Simulation summary

| compound | symmetry | system | method | calculated E_g (direct) [eV] | experiment |
|---|---|---|---|---|---|
| chalcopyrite copper gallium telluride | I-42d | constrained to the CuAlTe2 lattice | GLLB-SC | 0.993 | unstrained CuGaTe2 (chalcopyrite, I-42d): band gap = 1.23 eV |
| Bi4NO4Br | C2/m | -3% uniaxial strain along [010] | PBEsol | 0.622 | - |
| orthorhombic BaO6PbTi2 | Imm2 | - | PBEsol | 2.268 | - |
| gamma-triphosphorus pentanitride | Imm2 | under an applied pressure of 2 GPa | HSE06@PBE | 4.749 | - |
| orthorhombic ZnSiO3 (zinc metasilicate) | Pnma | - | HSE06 | 5.803 | - |
| GeI4Zn | - | atomically thin sheet | PBE | 2.114 | - |
| tetragonal BaSrTi2O6 (BST50) | P4/mmm | - | LDA | 1.820 | BaSrTi2O6 (alloy, Pm-3m): smallest direct gap = 3.96 eV (film, optical transmittance) |
| rhombohedral InO6Sc3 | R3 | - | GW (G0W0@PBEsol) | 5.276 | - |
| trigonal AlAs3Ga2 | P3m1 | - | PBEsol | 0.685 | - |
| trigonal Ge2SeSn4Te5 | P3m1 | - | LAK | 0.562 | - |
| orthorhombic ordered Hf0.75Zr0.25O2 | Cmmm | - | MS2 | 3.735 | - |
| ZnSe (zinc selenide) | - | - | PBE | 1.084 | band gap = 2.7 eV (bulk) |
| orthorhombic TiSiO4 (titanium orthosilicate) | Cmmm | +1.5% equibiaxial strain in (010) | LDA | 0.993 | - |
| cubic GaLi3PbTe4 | P-43m | - | GW (G0W0@PBE) | 1.093 | - |
| tetragonal Al2LaO6Y | P4/mmm | [110], [001] shear strain component = +0.75% | vdW-DF-cx | 3.208 | - |
| InAlN2 | P3m1 | - | GW (G0W0@PBE) | 1.240 | Al0.5In0.5N (alloy, wurtzite, P63mc): optical gap = 2.56 eV (film, sputtered on sapphire, degenerate n-type 10^20-10^21 cm-3, Burstein-Moss shifted) |